1. InNi$_{4}$Nd [F-43m]: LDA+U net magnetic moment μ 0.5 Bohr magnetons per atom
2. MnRu4Ga3 [R-3m], on the lattice of MnCo4Ga3: GGA-PBEsol net magnetic moment μ 0.3 Bohr magnetons per atom
3. NiGeO<sub>3</sub> [R3c, #161], constrained to the NiSnO<sub>3</sub> lattice: r²SCAN net magnetic moment μ 0.4 Bohr magnetons per atom
4. LiSrCuClF<sub>5</sub> [P1, #1]: HSE net magnetic moment μ 0.2 Bohr magnetons per atom
5. Heusler MnCo<sub>2</sub>Sn, shear strain of +1.12% between the [110] and [001] directions: LDA net magnetic moment μ 1.3 Bohr magnetons per atom [experiment: unstrained MnCo2Sn (Fm-3m): saturation moment per atom = 1.225 μB (polycrystal, 4.2 K, magnetisation at 70 kOe)]
6. Ba<sub>3</sub>CaFeRuO<sub>9</sub> [P3m1, #156]: GGA-PBEsol (remark: doubtful: two programs disagree under PBEsol) net magnetic moment μ 0.0 Bohr magnetons per atom
7. CePdBi [P6<sub>3</sub>/mmc, #194]: GGA-PBEsol net magnetic moment μ 0.3 Bohr magnetons per atom
8. FeAlO4 [P21/c]: HSE12s (remark: not the ground state) net magnetic moment μ 0.5 Bohr magnetons per atom
9. LaFeF<sub>6</sub> [Fm-3m, #225], (110) biaxial strain, ε = +0.8%: r²SCAN net magnetic moment μ 0.6 Bohr magnetons per atom
10. Cu<sub>2</sub>NiSiO<sub>4</sub> [P2/m, #10], uniaxial strain ∥ [001]: -0.8%: AM05+U net magnetic moment μ 0.2 Bohr magnetons per atom
11. MnRh<sub>2</sub> [C2/m, #12]: r2SCAN+rVV10 (remark: not the ground state) net magnetic moment μ 1.2 Bohr magnetons per atom
12. BaMnSO [P21/m], +1% biaxial strain in the (010) plane: AK13 net magnetic moment μ 0.0 Bohr magnetons per atom
13. CuO [Pca21], on the lattice of SnO: rVV10 net magnetic moment μ 0.2 Bohr magnetons per atom
14. CaCuF<sub>6</sub> [R-3, #148], ε<sub>biax</sub> = +1.6% in the (0001) plane, all other strains zero: r2SCAN+D3(BJ)-ATM net magnetic moment μ 0.1 Bohr magnetons per atom
15. Eu4SSe2Te [Cmmm]: r²SCAN net magnetic moment μ 3.5 Bohr magnetons per atom
16. HfZr<sub>2</sub>VN<sub>4</sub> [I4/mmm, #139], constrained to the HfZr<sub>2</sub>NbN<sub>4</sub> lattice: HSE net magnetic moment μ 0.3 Bohr magnetons per atom
17. V<sub>6</sub>ZnAu [Pm-3, #200]: optB88-vdW net magnetic moment μ 0.3 Bohr magnetons per atom
18. MnFe2Si [Fm-3m], +0.8% biaxial strain in the (110) plane: WC net magnetic moment μ 0.8 Bohr magnetons per atom [experiment: unstrained MnFe2Si (L2_1, Fm-3m): saturation moment per atom = 0.44 μB]
19. Fe<sub>2</sub>Si (diiron silicide) [P-3m1, #164], (0001) biaxial strain, ε = +1%: r²SCAN net magnetic moment μ 1.2 Bohr magnetons per atom
20. LaMn<sub>2</sub>Sb<sub>2</sub> [P-3m1, #164]: AM05+U net magnetic moment μ 0.0 Bohr magnetons per atom
21. B2 CoFe [Pm-3m], -1% biaxial strain in the (111) plane: mTASK net magnetic moment μ 2.5 Bohr magnetons per atom [experiment: unstrained CoFe (Pm-3m): saturation moment per atom = 2.5 μB (0 K)]
22. Mg<sub>2</sub>Er [Fd-3m, #227]: HSE net magnetic moment μ 1.1 Bohr magnetons per atom
23. Ca<sub>3</sub>MnCuO<sub>5</sub> [Imm2, #44]: LDA+SOC net magnetic moment μ 0.4 Bohr magnetons per atom
24. ordered CuBr<sub>1.5</sub>Cl<sub>0.5</sub> [Pm, #6]: rVV10+SOC net magnetic moment μ 0.1 Bohr magnetons per atom